How well do first-principles methods describe U3Pd3Sb4 (I-43d)?

Lattice constant a
- calculated, DFT (PBEsol): 9.586 Å
- expt.: 9.684 Å